Computed values

Q: What does PBE+D3(BJ) give for CdSnTe3 (R3m)?
A: The density of states within about 0.2 eV of the Fermi level is 0.555 states/eV per atom.

Experiment gives undoped Be2CsBO3F2 (R32) an optical gap of 8.23 eV (UV absorption edge).
Task: estimate the PBEsol result for the neutral fluorine vacancy in Be2CsBO3F2 (R32) (36-atom cell).
Answer: calculated widest gap near the Fermi level 4.680 eV and calculated gap between filled and empty levels 0.628 eV

Q: What does PBE give for the (001) face of molybdenum hemicarbide (Mo2C) (Pbcn) (10.4 Å film) (remark: doubtful: it includes the strain energy of another functional's geometry)?
A: The surface energy is 3.30 J/m2.

Q: What does PBE+D3(BJ) give for a neutral native selenium interstitial in SnHfS3Se (P3m1) (24-atom cell, from the pure elements)?
A: The formation energy is 2.01 eV.

Task: estimate the PET-MAD-S 1.6+D3(BJ) (machine-learned potential) result for the (010) AlGaAs2 surface (Cm) (10.0 Å film).
Answer: surface energy 0.84 J/m2

Task: estimate the LDA result for a neutral S vacancy (site 2 of 2) in AlInGa2S6 (R3) (30-atom cell).
Answer: mean outward shift of the defect site's first shell of neighbours -0.059 Å and largest shift of a host atom 1.003 Å

Task: estimate the PBE result for the (11-20) Pb2CdHg2Ni surface (R-3m) (9.3 Å film).
Answer: density of states within about 0.2 eV of the Fermi level 0.515 states/eV per atom

Q: What does GFN1-xTB (tight binding) give for AlGa3In2P6 (C2)?
A: The volume is 23.2 Å³/atom.

Q: What does vdW-DF-cx give for Al2Ir (P4/mmm)?
A: The density of states within about 0.4 eV of the Fermi level is 0.328 states/eV per atom.

Task: estimate the PBE result for the (11-20) Ti2CN surface (P-3m1) (9.0 Å film).
Answer: surface energy 2.98 J/m2

Task: estimate the PBE+D3(BJ) result for an ultrathin sheet of GaInSe2 (P3m1) (1 layer) (remark: doubtful).
Answer: ionization energy 5.84 eV

Q: What does PBE give for the neutral silicon vacancy (site 2 of 2) in Pd6GeSi2 (P3) (27-atom cell)?
A: The density of states within about 0.4 eV of the Fermi level is 0.356 states/eV per atom.

When AlRhTh (P-62m) is measured, a = 7.183, c = 4.12 Å.
Task: estimate the r2SCAN result for AlRhTh (P-62m).
Answer: lattice constant a 7.163 Å and lattice constant c 4.158 Å

Task: estimate the LDA result for Bi4Se3SI4 (Pm).
Answer: volume 30.7 Å³/atom

Task: estimate the PBE result for Pt3CoHf2Si4 (Cm).
Answer: density of states within about 0.4 eV of the Fermi level 0.517 states/eV per atom

Task: estimate the PBEsol result for aluminum at the arsenic position (next to 3 Nb and 2 Ta) in MoNb2TaAs8 (Cm) (12.5% Al).
Answer: density of states within about 0.4 eV of the Fermi level 0.379 states/eV per atom

Q: What does PBE give for antimony at the tin position (next to 1 Ge and 3 Si) in Sn4GeSi3 (Pm) (25% Sb)?
A: The density of states within about 0.4 eV of the Fermi level is 0.274 states/eV per atom.

Q: What does PBEsol give for arsenic at the carbon position in Ti3C2F (P-4m2) (1 in 8)?
A: The substitution energy is 0.42 eV.

Q: What does PBEsol give for Ti substituting for Sc (site 3 of 3) in YSc5N6 (P-3m1) (1 in 15)?
A: The density of states within about 0.4 eV of the Fermi level is 0.073 states/eV per atom.

Q: What does PBE give for the (10-10) TaZrLi surface (P6_3/mmc) (8.2 Å film)?
A: The calculated band gap is 0.00 eV.

Task: estimate the LDA result for In5P2As3 (R3m) (remark: doubtful: it includes the strain energy of another functional's geometry).
Answer: formation energy -0.21 eV/atom

Q: What does r2SCAN give for the (110) BiCoTi surface (F-43m) (4.2 Å film)?
A: The surface energy is 1.36 J/m2.

Task: estimate the PBEsol result for the (110) MgAgAs-type SnAuSc surface (4.5 Å film).
Answer: mean distance to the nearest neighbour 2.687 Å, distance between the film's outermost nuclei 2.499 Å and shortest distance between two atoms 2.614 Å

Task: estimate the PBE result for P substituting for Si in Si4GeC3 (P-43m) (12.5% P).
Answer: density of states within about 0.4 eV of the Fermi level 0.073 states/eV per atom

Task: estimate the WC result for vanadium at the titanium position in hafnium titanate (HfTiO4) (I-4m2) (1 in 5) (remark: doubtful: it includes the strain energy of another functional's geometry).
Answer: substitution energy 2.73 eV

Task: estimate the LDA result for Nb2TiHfGe8 (C222).
Answer: calculated band gap 0.00 eV

Task: estimate the PBEsol result for neutral hydrogen in an interstitial position in O3-sodium cobalt oxide (R-3m) (28-atom cell).
Answer: largest shift of a host atom 0.356 Å

Q: What does MACE-MPA-0 (machine-learned potential) give for the (001) C49-titanium disilicide surface (8.9 Å film)?
A: The surface energy is 1.90 J/m2.

Q: What does PBEsol give for the (100) beta-gallium sesquioxide surface (17.9 Å film)?
A: The ionization energy is 7.07 eV.

Task: estimate the LDA result for the (100) rutile germanium(IV) oxide surface (P4_2/mnm) (6.6 Å film).
Answer: mean distance to the nearest neighbour 1.840 Å, distance between the film's outermost nuclei 6.308 Å and shortest distance between two atoms 1.817 Å

Q: What does PBEsol give for the (111) L12 Cu3Au surface (10.7 Å film)?
A: The mean distance to the nearest neighbour is 2.584 Å, the distance between the film's outermost nuclei is 8.635 Å and the shortest distance between two atoms is 2.549 Å.

Task: estimate the LDA result for the (110) surface of GaAlN2 (P4/mmm) (10.3 Å film) (remark: doubtful: it includes the strain energy of another functional's geometry).
Answer: surface energy 1.55 J/m2